DFT results

Crystal & Symmetry & Case & experimental value & Theory & Remark & Calculated band gap Eg [eV] \\
\hline
HfPtS4 & P2/m, No. 10 & - & - & HSE06@PBE & doubtful: the cell's symmetry or starting geometry may have kept it from a lower structure & 1.44 \\
TaN & I41md, No. 109 & - & TaN (ε, hexagonal, P-62m): band gap = 0 eV (a metal, no gap) & RPBE & - & 0.58 \\
(11-20) Al2NP surface & R-3m, No. 166 & 7.8 Å thin film & - & DFT-r2SCAN & - & 0.00 \\
La3YO6 & P3m1 & (11-20) surface, 7.7 Å film & - & r²SCANh & - & 3.92 \\
(110) Sc2PtZn surface & Fm-3m, No. 225 & 4.6 Å thin film & - & DFT (LDA) & - & 0.00 \\
BeZnSe2 & P3m1, No. 156 & - & - & RPBE & - & 2.24 \\
ordered In0.8Al0.2P0.6As0.4 & R3m, No. 160 & - & - & DFT-HSE06 & - & 1.02 \\
Ru3Rh & Pm-3m, No. 221 & - & - & DFT-PBE & - & 0.00 \\
(110) γ-CuBr surface & F-43m, No. 216 & 6.1 Å thin film & bulk CuBr (zincblende, F-43m): band gap = 3.0 eV (direct, approximate) & DFT-r2SCAN & - & 1.39 \\
NaBi & - & (110) thin film, film thickness ~12 Å, {100}-oriented with respect to the parent cubic axes, Li in place of the outermost Na & - & PBE+rVV10L & - & 0.00 \\
BiSb & R3m & (11-20) surface, 8.8 Å film & - & TPSS & doubtful: the gap is so narrow that the bands may be crossed or inverted & 0.14 \\
GaInN2 & P3m1 & - & In0.5Ga0.5N (alloy, wurtzite, P63mc): band gap = 1.75 eV (film, 295 K, optical absorption) & DFT-PBEsol & - & 0.31 \\